Simulation summary

We ran DFT-PBEsol on Y2ScHf3Ir6 in Immm, no. 71 and found that its bulk modulus is 181 GPa.
When the Si(Ga) defect in Sc5Ga2Te in Fmmm, no. 69 (1 in 8) is calculated with DFT (LDA), the density of states within about 0.4 eV of the Fermi energy is 1.216 states/eV per atom.
When a neutral Cd vacancy (site 4 of 5) in Cd5ZnS6 in Pm (24-atom cell, from the pure elements) is calculated with MACE-MPA-0 (machine-learned potential), the defect formation enthalpy ΔHf is 2.97 eV.
When the Zn(i)^0 defect in CaPt2ZnSi in P4/nmm, no. 129 (30-atom cell) is calculated with DFT-r2SCAN, the maximum change in position of a host atom is 0.672 Å.
We ran vdW-DF on AuBi2Te in R-3m, no. 166 and found that its density of states within about 0.4 eV of the Fermi energy is 0.585 states/eV per atom.
When a neutral Ga vacancy (site 2 of 2) in Mg3Ga2SnO8 in Cm (28-atom cell) is calculated with r²SCAN+D3(BJ)-ATM, the net μ_spin per cell is 3 Bohr magnetons and the largest local spin magnetic moment μ_spin is 0.714 Bohr magnetons.
When the Au4Ag3In2(100) surface in C2/m, no. 12 (8.8 Å film) is calculated with PBEsol+D3 (remark: doubtful), the density of states within about 0.2 eV of the Fermi energy is 0.313 states/eV per atom.
When the Bi(As) defect (site 1 of 2) in La5As4S in Fmmm, no. 69 (1 in 12) is calculated with DFT-r2SCAN, the length of lattice vector a is 6.182 Å, the b is 6.176 Å, the unit-cell parameter c is 30.86 Å, the ⟨dNN⟩ (dopant site, 6-fold coordination) is 3.168 Å and the volumetric strain based on volume per atom is 1.707 %.
We ran MS2 on the ramsdellite-type titanium dioxide(100) surface (18.8 Å film) and found that its IP is 8.11 eV. In experiments on TiO2 (anatase, I41/amd), the ionisation energy is 7.3 eV (valence band maximum relative to vacuum).
We ran DFT-PBEsol on a neutral Al vacancy (10-fold site) in MnCo2Al4 in R-3m (42-atom cell) and found that its density of states within about 0.4 eV of the Fermi energy is 0.537 states/eV per atom, its spin polarisation of the electronic states near the Fermi level is 0.38 %, its net μ_spin per cell is 1.904 Bohr magnetons and its largest local spin magnetic moment μ_spin is 2.824 Bohr magnetons.
We ran DFT (LDA) on the (110) surface of YSc2Ni3 in P4/mmm (6.8 Å film) (remark: doubtful: it includes the strain energy of another functional's geometry) and found that its surface energy γ is 1.50 J/m2.
When the Cl(N) defect in gamma-germanium nitride in Fd-3m, no. 227 (6.25% Cl) is calculated with LC-ωPBE, the calculated energy gap between occupied and unoccupied states is 5.794 eV.
We ran DFT-PBEsol on the IrIn2(110) surface in Fm-3m, no. 225 (6.7 Å film) and found that its electron work function is 4.45 eV.
When the Cd(Ag) defect in Ca2Pd2Ag in C2/m, no. 12 (1 in 6) is calculated with N12, the density of states within about 0.4 eV of the Fermi energy is 0.376 states/eV per atom.
We ran DFT-PBEsol on the Pb2FeBiO6(010) surface in C2/m, no. 12 (11.3 Å film) (remark: not the ground state) and found that its calculated band gap Eg is 0.30 eV.
When ordered Mg0.5Hg0.5Se in I-42d, no. 122 is calculated with MS0, the calculated widest gap in the density of states around EF is 1.170 eV and the calculated energy gap between occupied and unoccupied states is 1.170 eV.
When breathing pyrochlore CuGaCr4S8 is calculated with DFT-r2SCAN (remark: not the ground state), the largest local spin magnetic moment μ_spin is 2.886 Bohr magnetons. In the lab, it shows an ordered moment of 2.47 μB (for Cr, 2 K, powder neutron diffraction).
When NiPdTl12 in I4/mmm is calculated with DFT (LDA) (remark: doubtful: it includes the strain energy of another functional's geometry), the mixing enthalpy with respect to P4/mmm PdTl6 and P4/mmm NiTl6 is 0.284 meV per atom.
We ran DFT-PBEsol on the W(Zr) defect in Zr2FePt9 in P4/mmm, no. 123 (1 in 4) (remark: not the ground state) and found that its density of states within about 0.4 eV of the Fermi energy is 0.693 states/eV per atom, its spin polarisation of the electronic states near the Fermi level is -44.47 %, its net μ_spin per cell is 9.155 Bohr magnetons and its largest local spin magnetic moment μ_spin is 3.422 Bohr magnetons.
When the V(N)^0 defect in Ti4N in Pm-3m, no. 221 (35-atom cell) is calculated with DFT-r2SCAN, the density of states within about 0.4 eV of the Fermi energy is 0.981 states/eV per atom.
We ran MS0 on the Gd2Au2Sn(100) surface in P4/mbm, no. 127 (3.9 Å film) and found that its electron work function is 3.72 eV.
We ran DFT (LDA) on the (101) surface of Pu2Pd2In in P4/mbm (5.2 Å film) (remark: not the ground state) and found that its electron work function is 3.78 eV.
We ran DFT-HSE06 on the Ca3STe2(10-10) surface in P6_3/mmc, no. 194 (3.7 Å film) and found that its surface energy γ is 0.64 J/m2.
We ran DFT-HSE06 on the MgAgSn(110) surface in F-43m, no. 216 (9.1 Å film) and found that its electron work function is 4.39 eV.
When MgCd2Hg2S5 in I-4m2, no. 119 is calculated with DFT-HSE06, the mean atomic volume is 25.1 Å3/atom.
We ran DFT-r2SCAN on the Zr2RuZn(110) surface in P4/mmm, no. 123 (11.5 Å film) and found that its calculated band gap Eg is 0.00 eV.
When palladium in R-3m, no. 166 is calculated with rVV10, the density of states within about 0.2 eV of the Fermi energy is 2.286 states/eV per atom and the avg. Fermi velocity vF is 2.299 10⁵ m/s.
When Cu substituting for Mg in MgAg2TeSe4 in Imma (1 in 4) is calculated with DFT-PBEsol, the energy of substitution is 2.48 eV.
We ran DFT (LDA) on the (010) surface of Ir3B2 in Fdd2 (6.0 Å film) and found that its electron work function is 5.49 eV.
We ran r²SCAN+rVV10 on a neutral H interstitial in HfFeCo4 in F-43m (24-atom cell) and found that its density of states within about 0.4 eV of the Fermi energy is 0.882 states/eV per atom, its spin polarisation of the electronic states near the Fermi level is -57.82 %, its net μ_spin per cell is 34.86 Bohr magnetons and its largest local spin magnetic moment μ_spin is 3.096 Bohr magnetons.
We ran DFT-PBEsol on the In(Nb) defect in Nb3Te4 in P6_3/m, no. 176 (1 in 18) (remark: doubtful: this method may have relaxed the cell to another structure than the given one) and found that its energy of substitution is 2.20 eV.
We ran DFT-r2SCAN on the As(Te) defect (next to 2 Mn and 1 Ti) in a sheet of Ti2MnTe6 (1 in 18) (remark: doubtful) and found that its spin polarisation of the electronic states near the Fermi level is 32.92 % and its net μ_spin per cell is 9.537 Bohr magnetons.